{"compound": "WCo5Pt6(010)", "space_group": "No. 65", "system": "slab thickness = 17.0 Å", "method": "r2SCAN meta-GGA", "surface energy γ [J/m²]": 2.20}
{"compound": "MnCo3", "space_group": "No. 139", "method": "HSEsol", "magnetization M [Bohr magnetons per atom]": 2.31, "experiment": "Co0.75Mn0.25 (alloy, Fm-3m): saturation moment per atom = 0.5 μB (magnetisation)"}
{"compound": "Mn3Ge2(10-11)", "space_group": "No. 166", "system": "slab thickness = 8.4 Å", "method": "r2SCAN meta-GGA", "magnetization M [Bohr magnetons per atom]": 2.03}
{"compound": "Au8Ga2Sb(110)", "space_group": "No. 12", "system": "slab thickness = 7.5 Å", "method": "DFT (PBEsol)", "remark": "doubtful: the cells may differ in a second way, such as a distortion that only some of them made, so their differences needn't come from the stated change", "vacuum work function [eV]": 4.73}
{"compound": "Rb2NiH4", "space_group": "No. 139", "method": "DFT (PBEsol)", "static dielectric constant κ": 6.2}
{"compound": "Cd8Hg2TeS3Se6", "space_group": "No. 6", "method": "HSE06 hybrid DFT", "remark": "doubtful: it includes the strain energy of another functional's geometry", "Cd4HgS2Se3–Cd4HgTe2Se3 mixing energy (R3m endmembers as reference) [meV per atom]": 3.227}
{"compound": "Ti4InN2S", "space_group": "No. 187", "system": "Tl substitutional on In (TlIn), 1 out of 4", "method": "HSE06 hybrid DFT", "DOS near E_F (about ±0.4 eV) [states/eV per atom]": 0.386}
{"compound": "AgNi5Te8", "space_group": "I-4m2", "system": "neutral Ni vacancy (4-fold site), 28-atom cell, from the pure elements", "method": "r2SCAN meta-GGA", "formation enthalpy [eV]": 0.13}
{"compound": "Tl2CdSnCl6", "space_group": "No. 146", "system": "Bi substitutional on Sn (BiSn), 1 out of 4", "method": "DFT-LDA", "computed max. energy gap near E_F [eV]": 1.653, "computed gap between the highest occupied and lowest unoccupied levels [eV]": 0.000}
{"compound": "SrRuPF", "space_group": "P4/nmm", "method": "DFT (PBEsol)", "DOS near E_F (about ±0.2 eV) [states/eV per atom]": 0.294, "polycrystalline shear modulus in the Voigt-Reuss-Hill approximation [GPa]": 48.29, "polycrystalline Young's modulus (Hill) [GPa]": 123.4, "stiffness matrix element C11 [GPa]": 177.3, "stiffness matrix element C12 [GPa]": 77.53, "stiffness matrix element C13 [GPa]": 61.61}
{"compound": "MgLaCd", "space_group": "No. 63", "method": "DFT (PBEsol)", "DOS near E_F (about ±0.4 eV) [states/eV per atom]": 0.679}
{"compound": "CrAg3Se4", "space_group": "P-43m", "system": "Hg substituting for Ag, 1 in 12", "method": "DFT (PBEsol)", "substitutional energy [eV]": -0.19}
{"compound": "GdPdSb(10-10)", "space_group": "No. 186", "system": "slab thickness = 15.8 Å", "method": "DFT (PBEsol)", "magnetization M [Bohr magnetons per atom]": 2.34}
{"compound": "Na3AgTe4O14", "space_group": "No. 12", "method": "r2SCAN meta-GGA", "mean bond length at the Ag site for 2-fold coordination [Å]": 2.491, "mean bond length at the Na site for 2-fold coordination [Å]": 2.347}
{"compound": "SnSi6Ge7", "space_group": "No. 8", "system": "C substitutional on Ge (CGe) (site 7 of 7), 1 out of 21", "method": "PET-OMAD-S (machine-learned potential)", "substitutional energy [eV]": 1.15}
{"compound": "Hf2S2TeSe", "system": "two-dimensional crystal", "method": "rev-vdW-DF2", "CBM depth below vacuum [eV]": 5.08}
{"compound": "Cd4HgZnTe6", "space_group": "No. 146", "system": "neutral Te interstitial (Te_{i}), 24 atoms/cell", "method": "HSE06 hybrid DFT", "computed max. energy gap near E_F [eV]": 0.873, "computed gap between the highest occupied and lowest unoccupied levels [eV]": 0.873}
{"compound": "PdZn5(010)", "space_group": "No. 38", "system": "slab thickness = 8.4 Å", "method": "DFT (PBEsol)", "vacuum work function [eV]": 4.46}
{"compound": "Mg3GeSi4N8", "space_group": "No. 5", "system": "neutral vacant N site (VN) (site 3 of 4), 32 atoms/cell", "method": "HSE06 hybrid DFT", "computed max. energy gap near E_F [eV]": 1.568, "computed gap between the highest occupied and lowest unoccupied levels [eV]": 0.000}
{"compound": "ZrTiSe4", "space_group": "No. 10", "system": "Bi substitutional on Zr (BiZr), 1 out of 4", "method": "rVV10", "DOS near E_F (about ±0.4 eV) [states/eV per atom]": 0.284}
{"compound": "Ga7P6As", "space_group": "No. 160", "system": "neutral Ga on the P site (GaP) (site 1 of 6), 42 atoms/cell", "method": "BEEF-vdW", "remark": "doubtful", "computed max. energy gap near E_F [eV]": 0.722}
{"compound": "Pt2AuSn4(0001)", "space_group": "No. 166", "system": "slab thickness = 9.2 Å", "method": "r2SCAN meta-GGA", "vacuum work function [eV]": 4.08}
{"compound": "ZrRu2Si2", "space_group": "No. 139", "method": "DFT-LDA", "DOS near E_F (about ±0.4 eV) [states/eV per atom]": 0.461}
{"compound": "FeAsO4", "space_group": "No. 31", "system": "Pb substitutional on Fe (PbFe), 1 out of 4", "method": "DFT (PBEsol)", "remark": "not the ground state", "computed gap between the highest occupied and lowest unoccupied levels [eV]": 0.000}
{"compound": "BeZnHg3Te5", "space_group": "No. 6", "method": "LC-ωPBE", "median optical transition energy E_med [eV]": 9.218}
{"compound": "CrRhAs(10-10)", "space_group": "No. 189", "system": "slab thickness = 16.6 Å", "method": "r2SCAN meta-GGA", "remark": "not the ground state", "mean nearest-neighbour distance [Å]": 2.505, "separation of the film's two opposite outermost atomic planes [Å]": 15.38, "minimum interatomic distance [Å]": 2.427}
{"compound": "Nb5Pt4Cu", "space_group": "No. 123", "system": "neutral Nb on the Pt site (NbPt) (site 1 of 2), 40 atoms/cell", "method": "r2SCAN meta-GGA", "mean outward NN displacement Δr around the defect [Å]": 0.017, "max. displacement of host atoms [Å]": 0.070}
{"compound": "YCu6Ge2", "space_group": "No. 123", "system": "Ga substitutional on Ge (GaGe), 1 out of 8", "method": "r2SCAN meta-GGA", "DOS near E_F (about ±0.4 eV) [states/eV per atom]": 0.308}
{"compound": "epsilon-FeSi", "space_group": "No. 198", "system": "Sn substitutional on Fe (SnFe), 1 out of 16", "method": "DFT (PBEsol)", "total magnetization of the cell [μB]": 2, "maximum site-projected spin moment [μB]": 0.358}
{"compound": "IrZn8", "space_group": "No. 139", "method": "PET-MAD-S 1.6 (machine-learned potential)", "lowest zone-center optical phonon frequency (negative if imaginary) [cm⁻¹]": 77.00}
{"compound": "K2MnCl6", "space_group": "No. 225", "system": "Se substitutional on Cl (SeCl), 1 out of 24", "method": "DFT (PBEsol)", "total magnetization of the cell [μB]": 11, "maximum site-projected spin moment [μB]": 2.787}
{"compound": "CaCuAs(11-20)", "space_group": "No. 187", "system": "slab thickness = 4.1 Å", "method": "DFT (PBEsol)", "CBM depth below vacuum [eV]": 3.21}